Simulation summary

Formula  Space group  System  Theory  Remark  Result  experiment
NaBiTi2O6  C2/m  +2% biaxial strain in the (100) plane, other dimensions held  GGA-PBE  doubtful  hole mass (harmonic mean over directions) 1.069 m_e  -
aluminum nitride  F-43m, no. 216  -  GGA-PBE  -  theoretical smallest direct gap 3.942 eV  AlN (F-43m): smallest direct gap 5.93 eV (film, spectroscopic ellipsometry)
Co2Pt2PdNi  C2/m, no. 12  at a pressure of 1.5 GPa  LDA  -  magnetic moment 0.89 μB/atom  -
InGaAlSb3  Cc, no. 9  -  HSE06@PBE  -  theoretical band gap 0.92 eV  -
GeSc2Se2Te2  C2  C2 order  TPSS  doubtful: it includes the strain energy of another functional's geometry  energy relative to the Imm2 order -3.531 meV/atom  -
Cd7Si  P4/mmm, no. 123  ε_[001] = +1%, uniaxial  GGA-PBEsol  -  density 8.226 g/cm³; mean transverse strain -0.289 %  -
dicobalt silicide  Pnnm, no. 58  using the Pd2Si cell parameters  GGA-PBEsol  -  mean distance to the nearest neighbour 2.367 Å; mean distance from the Co site to its 10 nearest neighbours 2.669 Å  -
Cd2Cr2MnO8  Cm, no. 8  -  PBE+U  -  largest spin moment on one atom 4.550 μB  -
NaCsGeCl6  F-43m, no. 216  -0.8% (110) biaxial strain  GGA-PBEsol  -  energy relative to the unstrained cell 0.708 meV/atom; mean in-plane stress, positive in tension -0.243 GPa  -
Sn3Si4C3Ge4  R3m, no. 160  -  LDA  doubtful: it includes the strain energy of another functional's geometry  formation energy 0.39 eV/atom  -
Si6Ge5Sn  Cm, no. 8  strained +4.5% in shear between [010] and [100]  GGA-PBE  -  mean distance to the nearest neighbour 2.412 Å; shortest distance from Sn to its first shell of neighbours 2.543 Å; longest distance from Sn to its first shell of neighbours 2.644 Å  -
MgZrTa2O8  P2, no. 3  -  r²SCAN  -  volume 11.6 Å³/atom  -
germanium carbide  I-4m2, no. 119  -  r²SCAN  doubtful  density of states within about 0.2 eV of the Fermi level 0.085 states/eV per atom  -
TaBaSe2  P-6m2, no. 187  -  GGA-PBEsol  -  formation energy -0.72 eV/atom  -
ordered Ga1.5Al0.5S3  Cm, no. 8  -  PBE+D3(BJ)  doubtful  hole mass (harmonic mean over directions) 1.118 m_e  -
ScNb2VB4  P1  P1 order with 50% unlike pairs  GGA-PBE  -  volume 11.2 Å³/atom  -
cubic double perovskite strontium ferromolybdate  -  at a pressure of 4.5 GPa  GGA-PBE  -  density of states within about 0.2 eV of the Fermi level 0.171 states/eV per atom; spin polarisation near the Fermi level -99.23 %; largest spin moment on one atom 3.724 μB  -
HfSnSe2Te2  -  2D sheet  GGA-PBEsol  doubtful  work function 5.33 eV  -
ordered PbZr0.5Ti0.5O3  Pmm2, no. 25  -  LDA  -  theoretical band gap 2.11 eV  -
La2PtAlSn2  Imm2, no. 44  +0.8% (001) biaxial strain  GGA-PBE  -  density of states within about 0.2 eV of the Fermi level 0.691 states/eV per atom; energy relative to the unstrained cell 1.108 meV/atom; mean in-plane stress, positive in tension 0.838 GPa  -
Ti2MoN3  I4/mmm, no. 139  at a pressure of 16 GPa  LAK  -  volume 9.5 Å³/atom  -
ordered GaP0.5Sb0.5  R3m, no. 160  -2.4% (11-20) biaxial strain  GGA-PBE  -  volume 24.4 Å³/atom  -
HfV2O6  C222, no. 21  magnetic ordering: ferromagnetic  LDA  -  magnetic moment 0.21 μB/atom  -
AgIn  P-3m1, no. 164  +2% (0001) biaxial strain  AM05  -  volume 21.0 Å³/atom  -